crystal	symmetry	case	method	remark	result	lab value
Hf3MoN4	Pmn21, #31	uniaxial strain ε = +2.4% along [001]	GGA-PBE	-	density of states within about 0.4 eV of the Fermi energy 0.390 states/eV per atom	-
hexagonal diamond Si	-	(0001) in-plane biaxial strain of +3.6%, no out-of-plane cell relaxation	r²SCAN	-	elastic strain energy 37.87 meV per atom; average in-plane stress (σ_xx + σ_yy)/2 (tensile > 0) 7.732 GPa	-
In2AlGaN4	Cm	+1% biaxial strain in the (100) plane	MS2	-	theoretical energy gap 0.8 eV	-
Al4AsP3	P-43m, #215	-	GGA-PBE	-	bulk elastic modulus 79 GPa	-
AlCu	R-3m, #166	uniaxial strain ε = +1.5% along [0001]	GGA-PBE	-	mean lateral strain ε_lat -0.357 %	-
Al4C6Nb3	R-3m, #166	-	LDA	doubtful: it includes the strain energy of another functional's geometry	formation enthalpy -0.3 eV atom⁻¹	-
AgCo2Ni	P4mm, #99	-	SevenNet-0 (machine-learned potential)	-	G_Hill 37.63 GPa; Young's modulus (Voigt–Reuss–Hill average) 103.0 GPa; C11 225.5 GPa; C12 86.84 GPa; C13 130.3 GPa; C33 123.7 GPa	-
BaO6PbSrTi	Pmm2, #25	+0.8% (001) biaxial strain	GGA-PBE	-	electron effective mass 0.64 m_e	-
BrCd2ClMg2P2	C2, #5	uniaxial strain ε = +0.5% along [010]	GGA-PBE	-	longest center-to-vertex distance in the Cl coordination polyhedron 2.441 angstrom	-
Cu2PdSc	P4/mmm, #123	-	GGA-PBE	doubtful: it includes the strain energy of another functional's geometry	formation enthalpy -0.3 eV atom⁻¹	-
In2SSe	R3m, #160	-	SevenNet-l3i5+D3(BJ) (machine-learned potential)	-	volume per atom 28 Å^3/atom	-
fcc Co	-	-	WC	-	net spin moment 1.7 μB/atom	net moment 1.75 μB/atom (extrapolated to 0 K, by extrapolation from cubic alloys)
MgZn3O4	R3m	-	GGA-PBE	-	reciprocal of the direction-averaged inverse hole effective mass 0.578 m_e	-
Li16N8OSb2	R-3, #148	-	TPSS	-	theoretical smallest direct gap 2.407 eV	-
zinc-blende InSb	F-43m, #216	uniaxial strain ε = +1% along [110]	PBE+D3	-	volume per atom 36 Å^3/atom	unstrained InSb (F-43m): volume 33.98 Å³/atom (diffraction)
Ag3Au3Sn2	P-6m2, #187	-	LDA	-	theoretical energy gap 0.0 eV	-